First-principles data

With Boltzmann equation in PET-MAD, on a structure that the potential relaxed and DFT didn't, we obtain for Mg2NbO2F3 [Pmn21] (temperature: 300) a mean lattice thermal conductivity at 300 K by the Boltzmann equation in a learned potential of 11.43 W/(m K), a lattice thermal conductivity in its best direction at 300 K by the Boltzmann equation in a learned potential of 21.57 W/(m K), a lattice thermal conductivity in its worst direction at 300 K by the Boltzmann equation in a learned potential of 2.60 W/(m K), a ratio of the best direction's lattice thermal conductivity to the worst's at 300 K by the Boltzmann equation in a learned potential of 8.30, a mean lattice thermal conductivity with one isotope of each element at 300 K by the Boltzmann equation in a learned potential of 11.53 W/(m K) and a mean width of the phonons, as a share of their frequency, at 300 K by the Boltzmann equation in a learned potential of 1.19 %.
With Boltzmann equation in PET-MAD, on a structure that the potential relaxed and DFT didn't, we obtain for ZnBe3Te4 [I-42m] (temperature: 300) a mean lattice thermal conductivity at 300 K by the Boltzmann equation in a learned potential of 22.93 W/(m K), a lattice thermal conductivity in its best direction at 300 K by the Boltzmann equation in a learned potential of 23.92 W/(m K), a lattice thermal conductivity in its worst direction at 300 K by the Boltzmann equation in a learned potential of 20.94 W/(m K), a ratio of the best direction's lattice thermal conductivity to the worst's at 300 K by the Boltzmann equation in a learned potential of 1.14, a mean lattice thermal conductivity with one isotope of each element at 300 K by the Boltzmann equation in a learned potential of 25.19 W/(m K) and a mean width of the phonons, as a share of their frequency, at 300 K by the Boltzmann equation in a learned potential of 0.49 %.
With Boltzmann equation in PET-OMat, on a structure that the potential relaxed and DFT didn't, we obtain for Ag2BiNi2V2AsO12 [I41/acd] (temperature: 300) a mean lattice thermal conductivity at 300 K by the Boltzmann equation in a learned potential of 1.01 W/(m K), a lattice thermal conductivity in its best direction at 300 K by the Boltzmann equation in a learned potential of 1.05 W/(m K), a lattice thermal conductivity in its worst direction at 300 K by the Boltzmann equation in a learned potential of 0.93 W/(m K), a ratio of the best direction's lattice thermal conductivity to the worst's at 300 K by the Boltzmann equation in a learned potential of 1.12, a mean lattice thermal conductivity with one isotope of each element at 300 K by the Boltzmann equation in a learned potential of 1.01 W/(m K) and a mean width of the phonons, as a share of their frequency, at 300 K by the Boltzmann equation in a learned potential of 5.20 %.
Calculations on NaAgCu2O4 [C2/m] (temperature: 300) with Boltzmann equation in PET-MAD, on a structure that the potential relaxed and DFT didn't yield a mean lattice thermal conductivity at 300 K by the Boltzmann equation in a learned potential of 10.40 W/(m K), a lattice thermal conductivity in its best direction at 300 K by the Boltzmann equation in a learned potential of 25.81 W/(m K), a lattice thermal conductivity in its worst direction at 300 K by the Boltzmann equation in a learned potential of 2.53 W/(m K), a ratio of the best direction's lattice thermal conductivity to the worst's at 300 K by the Boltzmann equation in a learned potential of 10.19, a mean lattice thermal conductivity with one isotope of each element at 300 K by the Boltzmann equation in a learned potential of 10.48 W/(m K) and a mean width of the phonons, as a share of their frequency, at 300 K by the Boltzmann equation in a learned potential of 2.20 %.
With Boltzmann equation in PET-MAD, on a structure that the potential relaxed and DFT didn't, we obtain for CuBeF4 [C2/c] (temperature: 300) a mean lattice thermal conductivity at 300 K by the Boltzmann equation in a learned potential of 4.23 W/(m K), a lattice thermal conductivity in its best direction at 300 K by the Boltzmann equation in a learned potential of 6.34 W/(m K), a lattice thermal conductivity in its worst direction at 300 K by the Boltzmann equation in a learned potential of 2.25 W/(m K), a ratio of the best direction's lattice thermal conductivity to the worst's at 300 K by the Boltzmann equation in a learned potential of 2.82, a mean lattice thermal conductivity with one isotope of each element at 300 K by the Boltzmann equation in a learned potential of 4.24 W/(m K) and a mean width of the phonons, as a share of their frequency, at 300 K by the Boltzmann equation in a learned potential of 2.81 %.
With Boltzmann equation in PET-MAD, on a structure that the potential relaxed and DFT didn't, we obtain for Sr3Ta2Si2N8 [Pca21] (temperature: 300) a mean lattice thermal conductivity at 300 K by the Boltzmann equation in a learned potential of 1.31 W/(m K), a lattice thermal conductivity in its best direction at 300 K by the Boltzmann equation in a learned potential of 1.65 W/(m K), a lattice thermal conductivity in its worst direction at 300 K by the Boltzmann equation in a learned potential of 1.13 W/(m K), a ratio of the best direction's lattice thermal conductivity to the worst's at 300 K by the Boltzmann equation in a learned potential of 1.46, a mean lattice thermal conductivity with one isotope of each element at 300 K by the Boltzmann equation in a learned potential of 1.31 W/(m K) and a mean width of the phonons, as a share of their frequency, at 300 K by the Boltzmann equation in a learned potential of 2.61 %.
Calculations on EuTa2WS6 [P63/mcm] (temperature: 300) with Boltzmann equation in PET-OMat, on a structure that the potential relaxed and DFT didn't yield a mean lattice thermal conductivity at 300 K by the Boltzmann equation in a learned potential of 7.25 W/(m K), a lattice thermal conductivity in its best direction at 300 K by the Boltzmann equation in a learned potential of 9.59 W/(m K), a lattice thermal conductivity in its worst direction at 300 K by the Boltzmann equation in a learned potential of 2.59 W/(m K), a ratio of the best direction's lattice thermal conductivity to the worst's at 300 K by the Boltzmann equation in a learned potential of 3.71, a mean lattice thermal conductivity with one isotope of each element at 300 K by the Boltzmann equation in a learned potential of 7.49 W/(m K) and a mean width of the phonons, as a share of their frequency, at 300 K by the Boltzmann equation in a learned potential of 0.43 %.
Calculations on barium manganese tungstate [Fm-3m] (temperature: 300, grain: 50) with Boltzmann equation in PET-OMat, on a structure that the potential relaxed and DFT didn't yield a mean lattice thermal conductivity at 300 K by the Boltzmann equation in a learned potential of 4.31 W/(m K), a lattice thermal conductivity in its best direction at 300 K by the Boltzmann equation in a learned potential of 4.31 W/(m K), a lattice thermal conductivity in its worst direction at 300 K by the Boltzmann equation in a learned potential of 4.31 W/(m K), a ratio of the best direction's lattice thermal conductivity to the worst's at 300 K by the Boltzmann equation in a learned potential of 1.00, a mean lattice thermal conductivity with one isotope of each element at 300 K by the Boltzmann equation in a learned potential of 4.33 W/(m K) and a mean width of the phonons, as a share of their frequency, at 300 K by the Boltzmann equation in a learned potential of 2.18 %.
With Boltzmann equation in PET-MAD, on a structure that the potential relaxed and DFT didn't, we obtain for Zn2AsI [I-42d] (temperature: 300) a mean lattice thermal conductivity at 300 K by the Boltzmann equation in a learned potential of 0.82 W/(m K), a lattice thermal conductivity in its best direction at 300 K by the Boltzmann equation in a learned potential of 0.88 W/(m K), a lattice thermal conductivity in its worst direction at 300 K by the Boltzmann equation in a learned potential of 0.79 W/(m K), a ratio of the best direction's lattice thermal conductivity to the worst's at 300 K by the Boltzmann equation in a learned potential of 1.12, a mean lattice thermal conductivity with one isotope of each element at 300 K by the Boltzmann equation in a learned potential of 0.82 W/(m K) and a mean width of the phonons, as a share of their frequency, at 300 K by the Boltzmann equation in a learned potential of 6.08 %.
Calculations on RuIn3 [P42/mnm] (temperature: 300) with Boltzmann equation in PET-MAD, on a structure that the potential relaxed and DFT didn't yield a mean lattice thermal conductivity at 300 K by the Boltzmann equation in a learned potential of 4.04 W/(m K), a lattice thermal conductivity in its best direction at 300 K by the Boltzmann equation in a learned potential of 4.23 W/(m K), a lattice thermal conductivity in its worst direction at 300 K by the Boltzmann equation in a learned potential of 3.65 W/(m K), a ratio of the best direction's lattice thermal conductivity to the worst's at 300 K by the Boltzmann equation in a learned potential of 1.16, a mean lattice thermal conductivity with one isotope of each element at 300 K by the Boltzmann equation in a learned potential of 4.05 W/(m K) and a mean width of the phonons, as a share of their frequency, at 300 K by the Boltzmann equation in a learned potential of 1.10 %. As measured, it has a thermal conductivity of 5.5 W/(m K) (300 K, less the electrons' part, lattice part).
With Boltzmann equation in PET-MAD, on a structure that the potential relaxed and DFT didn't, we obtain for RbAuAl2Te4 [C2/c] (temperature: 300) a mean lattice thermal conductivity at 300 K by the Boltzmann equation in a learned potential of 0.24 W/(m K), a lattice thermal conductivity in its best direction at 300 K by the Boltzmann equation in a learned potential of 0.30 W/(m K), a lattice thermal conductivity in its worst direction at 300 K by the Boltzmann equation in a learned potential of 0.20 W/(m K), a ratio of the best direction's lattice thermal conductivity to the worst's at 300 K by the Boltzmann equation in a learned potential of 1.51, a mean lattice thermal conductivity with one isotope of each element at 300 K by the Boltzmann equation in a learned potential of 0.24 W/(m K) and a mean width of the phonons, as a share of their frequency, at 300 K by the Boltzmann equation in a learned potential of 3.81 %.
Calculations on BeGa2GeP4 [I-4] (temperature: 300) with Boltzmann equation in PET-MAD, on a structure that the potential relaxed and DFT didn't yield a mean lattice thermal conductivity at 300 K by the Boltzmann equation in a learned potential of 40.56 W/(m K), a lattice thermal conductivity in its best direction at 300 K by the Boltzmann equation in a learned potential of 42.79 W/(m K), a lattice thermal conductivity in its worst direction at 300 K by the Boltzmann equation in a learned potential of 36.10 W/(m K), a ratio of the best direction's lattice thermal conductivity to the worst's at 300 K by the Boltzmann equation in a learned potential of 1.19, a mean lattice thermal conductivity with one isotope of each element at 300 K by the Boltzmann equation in a learned potential of 43.35 W/(m K) and a mean width of the phonons, as a share of their frequency, at 300 K by the Boltzmann equation in a learned potential of 0.35 %.
With Boltzmann equation in PET-MAD, on a structure that the potential relaxed and DFT didn't, we obtain for GaGeO3 [P-31m] (temperature: 300) a mean lattice thermal conductivity at 300 K by the Boltzmann equation in a learned potential of 22.61 W/(m K), a lattice thermal conductivity in its best direction at 300 K by the Boltzmann equation in a learned potential of 26.22 W/(m K), a lattice thermal conductivity in its worst direction at 300 K by the Boltzmann equation in a learned potential of 15.40 W/(m K), a ratio of the best direction's lattice thermal conductivity to the worst's at 300 K by the Boltzmann equation in a learned potential of 1.70, a mean lattice thermal conductivity with one isotope of each element at 300 K by the Boltzmann equation in a learned potential of 23.06 W/(m K) and a mean width of the phonons, as a share of their frequency, at 300 K by the Boltzmann equation in a learned potential of 1.37 %.
With Boltzmann equation in PET-MAD, on a structure that the potential relaxed and DFT didn't, we obtain for Zn2GaPN4 [I-42m] (temperature: 300, grain: 20) a mean lattice thermal conductivity at 300 K by the Boltzmann equation in a learned potential of 52.62 W/(m K), a lattice thermal conductivity in its best direction at 300 K by the Boltzmann equation in a learned potential of 54.56 W/(m K), a lattice thermal conductivity in its worst direction at 300 K by the Boltzmann equation in a learned potential of 48.74 W/(m K), a ratio of the best direction's lattice thermal conductivity to the worst's at 300 K by the Boltzmann equation in a learned potential of 1.12, a mean lattice thermal conductivity with one isotope of each element at 300 K by the Boltzmann equation in a learned potential of 56.79 W/(m K) and a mean width of the phonons, as a share of their frequency, at 300 K by the Boltzmann equation in a learned potential of 0.65 %.
Calculations on CrMoF6 [P312] (temperature: 300) with Boltzmann equation in PET-OMat, on a structure that the potential relaxed and DFT didn't yield a mean lattice thermal conductivity at 300 K by the Boltzmann equation in a learned potential of 10.82 W/(m K), a lattice thermal conductivity in its best direction at 300 K by the Boltzmann equation in a learned potential of 14.83 W/(m K), a lattice thermal conductivity in its worst direction at 300 K by the Boltzmann equation in a learned potential of 8.81 W/(m K), a ratio of the best direction's lattice thermal conductivity to the worst's at 300 K by the Boltzmann equation in a learned potential of 1.68, a mean lattice thermal conductivity with one isotope of each element at 300 K by the Boltzmann equation in a learned potential of 10.94 W/(m K) and a mean width of the phonons, as a share of their frequency, at 300 K by the Boltzmann equation in a learned potential of 1.55 %.
Calculations on Zn3InPS3 [R3m] (temperature: 300) with Boltzmann equation in PET-MAD, on a structure that the potential relaxed and DFT didn't yield a mean lattice thermal conductivity at 300 K by the Boltzmann equation in a learned potential of 18.01 W/(m K), a lattice thermal conductivity in its best direction at 300 K by the Boltzmann equation in a learned potential of 18.21 W/(m K), a lattice thermal conductivity in its worst direction at 300 K by the Boltzmann equation in a learned potential of 17.91 W/(m K), a ratio of the best direction's lattice thermal conductivity to the worst's at 300 K by the Boltzmann equation in a learned potential of 1.02, a mean lattice thermal conductivity with one isotope of each element at 300 K by the Boltzmann equation in a learned potential of 18.42 W/(m K) and a mean width of the phonons, as a share of their frequency, at 300 K by the Boltzmann equation in a learned potential of 1.60 %.
Calculations on TlSrMg2CdV3O12 [C2/c] (temperature: 300) with Boltzmann equation in PET-MAD, on a structure that the potential relaxed and DFT didn't yield a mean lattice thermal conductivity at 300 K by the Boltzmann equation in a learned potential of 1.23 W/(m K), a lattice thermal conductivity in its best direction at 300 K by the Boltzmann equation in a learned potential of 1.51 W/(m K), a lattice thermal conductivity in its worst direction at 300 K by the Boltzmann equation in a learned potential of 1.02 W/(m K), a ratio of the best direction's lattice thermal conductivity to the worst's at 300 K by the Boltzmann equation in a learned potential of 1.48, a mean lattice thermal conductivity with one isotope of each element at 300 K by the Boltzmann equation in a learned potential of 1.23 W/(m K) and a mean width of the phonons, as a share of their frequency, at 300 K by the Boltzmann equation in a learned potential of 4.01 %.
Calculations on Ba3La2Ge3O12 [Ia-3d] (temperature: 300) with Boltzmann equation in PET-MAD, on a structure that the potential relaxed and DFT didn't yield a mean lattice thermal conductivity at 300 K by the Boltzmann equation in a learned potential of 2.16 W/(m K), a lattice thermal conductivity in its best direction at 300 K by the Boltzmann equation in a learned potential of 2.16 W/(m K), a lattice thermal conductivity in its worst direction at 300 K by the Boltzmann equation in a learned potential of 2.16 W/(m K), a ratio of the best direction's lattice thermal conductivity to the worst's at 300 K by the Boltzmann equation in a learned potential of 1.00, a mean lattice thermal conductivity with one isotope of each element at 300 K by the Boltzmann equation in a learned potential of 2.16 W/(m K) and a mean width of the phonons, as a share of their frequency, at 300 K by the Boltzmann equation in a learned potential of 2.27 %.
Calculations on InGaTe5 [P-42c] (temperature: 300) with Boltzmann equation in PET-MAD, on a structure that the potential relaxed and DFT didn't yield a mean lattice thermal conductivity at 300 K by the Boltzmann equation in a learned potential of 1.37 W/(m K), a lattice thermal conductivity in its best direction at 300 K by the Boltzmann equation in a learned potential of 2.04 W/(m K), a lattice thermal conductivity in its worst direction at 300 K by the Boltzmann equation in a learned potential of 1.04 W/(m K), a ratio of the best direction's lattice thermal conductivity to the worst's at 300 K by the Boltzmann equation in a learned potential of 1.97, a mean lattice thermal conductivity with one isotope of each element at 300 K by the Boltzmann equation in a learned potential of 1.39 W/(m K) and a mean width of the phonons, as a share of their frequency, at 300 K by the Boltzmann equation in a learned potential of 1.91 %.
With Boltzmann equation in PET-MAD, on a structure that the potential relaxed and DFT didn't, we obtain for Mg2ScNbO6 [R3] (temperature: 300) a mean lattice thermal conductivity at 300 K by the Boltzmann equation in a learned potential of 7.00 W/(m K), a lattice thermal conductivity in its best direction at 300 K by the Boltzmann equation in a learned potential of 7.16 W/(m K), a lattice thermal conductivity in its worst direction at 300 K by the Boltzmann equation in a learned potential of 6.68 W/(m K), a mean lattice thermal conductivity with one isotope of each element at 300 K by the Boltzmann equation in a learned potential of 7.02 W/(m K), a mean width of the phonons, as a share of their frequency, at 300 K by the Boltzmann equation in a learned potential of 2.10 % and a share of the lattice thermal conductivity that is tunnelling between modes at 300 K by the Boltzmann equation in a learned potential of 7.00 %.
Calculations on hafnium(IV) silicate [I41/amd] (temperature: 300) with Boltzmann equation in PET-MAD, on a structure that the potential relaxed and DFT didn't yield a mean lattice thermal conductivity at 300 K by the Boltzmann equation in a learned potential of 21.50 W/(m K), a lattice thermal conductivity in its best direction at 300 K by the Boltzmann equation in a learned potential of 26.95 W/(m K), a lattice thermal conductivity in its worst direction at 300 K by the Boltzmann equation in a learned potential of 18.78 W/(m K), a ratio of the best direction's lattice thermal conductivity to the worst's at 300 K by the Boltzmann equation in a learned potential of 1.43, a mean lattice thermal conductivity with one isotope of each element at 300 K by the Boltzmann equation in a learned potential of 21.67 W/(m K) and a mean width of the phonons, as a share of their frequency, at 300 K by the Boltzmann equation in a learned potential of 0.95 %. As measured, it has a thermal conductivity of 13.3 W/(m K) (polycrystal, 97.6% dense, 303 K, laser flash and hot disk).
With Boltzmann equation in PET-MAD, on a structure that the potential relaxed and DFT didn't, we obtain for Pb4Cu2O5 [C2/c] (temperature: 300) a mean lattice thermal conductivity at 300 K by the Boltzmann equation in a learned potential of 2.64 W/(m K), a lattice thermal conductivity in its best direction at 300 K by the Boltzmann equation in a learned potential of 3.71 W/(m K), a lattice thermal conductivity in its worst direction at 300 K by the Boltzmann equation in a learned potential of 1.36 W/(m K), a ratio of the best direction's lattice thermal conductivity to the worst's at 300 K by the Boltzmann equation in a learned potential of 2.72, a mean lattice thermal conductivity with one isotope of each element at 300 K by the Boltzmann equation in a learned potential of 2.65 W/(m K) and a mean width of the phonons, as a share of their frequency, at 300 K by the Boltzmann equation in a learned potential of 3.02 %.
With Boltzmann equation in PET-MAD, on a structure that the potential relaxed and DFT didn't, we obtain for AgCuCdGeTe4 [I-4] (temperature: 300) a mean lattice thermal conductivity at 300 K by the Boltzmann equation in a learned potential of 2.69 W/(m K), a lattice thermal conductivity in its best direction at 300 K by the Boltzmann equation in a learned potential of 2.72 W/(m K), a lattice thermal conductivity in its worst direction at 300 K by the Boltzmann equation in a learned potential of 2.68 W/(m K), a ratio of the best direction's lattice thermal conductivity to the worst's at 300 K by the Boltzmann equation in a learned potential of 1.01, a mean lattice thermal conductivity with one isotope of each element at 300 K by the Boltzmann equation in a learned potential of 2.71 W/(m K) and a mean width of the phonons, as a share of their frequency, at 300 K by the Boltzmann equation in a learned potential of 2.63 %.
With Boltzmann equation in PET-MAD, on a structure that the potential relaxed and DFT didn't, we obtain for ZnAlAsSe [P3m1] (temperature: 300, grain: 20) a mean lattice thermal conductivity at 300 K by the Boltzmann equation in a learned potential of 17.84 W/(m K), a lattice thermal conductivity in its best direction at 300 K by the Boltzmann equation in a learned potential of 18.94 W/(m K), a lattice thermal conductivity in its worst direction at 300 K by the Boltzmann equation in a learned potential of 15.64 W/(m K), a ratio of the best direction's lattice thermal conductivity to the worst's at 300 K by the Boltzmann equation in a learned potential of 1.21, a mean lattice thermal conductivity with one isotope of each element at 300 K by the Boltzmann equation in a learned potential of 18.43 W/(m K) and a mean width of the phonons, as a share of their frequency, at 300 K by the Boltzmann equation in a learned potential of 0.81 %.